PtPdGe (P6₃mc, No. 186); DFT (PBEsol); formation enthalpy -0.5 eV per atom
LiCN (Pnma); hybrid DFT (HSE06); unit-cell parameter a 8.612 Å; unit-cell parameter b 3.684 Å; c-axis length 6.717 Å; density ρ 1.027 g/cm³; average nearest-neighbour interatomic distance 1.463 Å; minimum distance from Li to its nearest neighbors 2.052 Å [observed: a = 8.73, b = 3.73, c = 6.52 Å (diffraction, on the paper's own axes), density 1.0755 g/cm³ (orthorhombic)]
C₄H₁₂F₄O₂Se₂Sn₂ (P1̄, No. 2); PBEsol+D3(BJ) (remark: doubtful: the cell may not be fully relaxed); conduction-band effective mass 1.53 m0
Al₅InP₆ (C222, No. 21), ε_biax = -2.25% in the (001) plane, all other strains zero; DFT (r2SCAN) (remark: doubtful); energy difference ΔE with respect to the unstrained lattice 13.87 meV/atom
TaRh4Al5 (P4/mmm); DFT (r2SCAN); formation enthalpy -1.0 eV per atom
AuV (P4/mmm, No. 123), +3% strain along the [001] axis, no transverse cell relaxation; DFT (PBEsol); near-Fermi-level density of states (DOS, window half-width ≈ 0.2 eV) 1.214 states/eV per atom; average v_F 3.480 10⁵ m/s; energy difference ΔE with respect to the unstrained lattice 10.15 meV/atom; uniaxial stress σ (positive in tension) 7.526 GPa
Ni₃TiSiGe (P6̄m2, No. 187), at 4 GPa; vdW-DF2; V/N 13 Å³/atom
Pt2ZrTeSe5 (Cm); optPBE-vdW; formation enthalpy -0.6 eV per atom